DFT results

trigonal B4NP2As [P3m1], at 2.5 GPa; HSE06; volume: 10.5 Å³/atom
RbCl2 [I4/mmm], +1.5% biaxial strain in the (110) plane; r2SCAN+D3(BJ); volume: 34.8 Å³/atom
trigonal Ga4NAs3 [P3m1]; r²SCAN; volume: 19.8 Å³/atom
triclinic C14H4S12 [P-1], biaxial ε∥ = -1%, (001) plane; r2SCAN+D3(BJ); volume: 15.0 Å³/atom; vs experiment: unstrained C14H4S12 (P-1): volume = 15.67 Å³/atom (292 K, diffraction)